Simulation summary

According to PBEsol, tetragonal BaPbZr₂O₆ (P4/mmm) has a lowest optical phonon frequency at Γ (imaginary shown as negative) of -94.69 cm^-1.

According to PBEsol, rock-salt chromium(III) nitride (Fm3̄m) (-3% uniaxial strain along [111]) (remark: not the ground state) has a net magnetic moment μ of 0.93 μ_B/atom.

At the r2SCAN+rVV10 level, monoclinic VPtS₂Se₂ (C2/m) (+3% uniaxial strain along [001], other dimensions held) shows a DOS within ~0.2 eV of EF of 0.388 states/eV per atom, a spin polarisation in the vicinity of the Fermi level of 56.74 % and a largest local spin magnetic moment μ_spin of 1.470 Bohr magnetons.

According to PBEsol, Ti4C3 (R-3m) has a mean atomic volume of 12.3 Å³/atom.

According to PW91, Co3PtGeSi3 (R3) has a DOS within ~0.2 eV of EF of 0.460 states/eV per atom.

At the LDA (VWN) level, CdI2-type iron dichloride (started as octahedral (1T)) shows a net magnetic moment μ of 1.33 μ_B/atom. In experiments on FeCl2 (R-3m), the saturation moment per atom is 1.467 μB (single crystal, in a saturating field, 4.2 K, saturation magnetisation above the metamagnetic transition).

According to r2SCAN, monoclinic TaWVP₃ (Cm) has a DOS within ~0.2 eV of EF of 0.416 states/eV per atom.

At the PBE+D3(BJ) level, wurtzite mercury(II) sulfide (P6₃mc) shows a mean atomic volume of 26.0 Å³/atom. Experimentally, HgS (F-43m) has a volume of 25.05 Å³/atom (diffraction).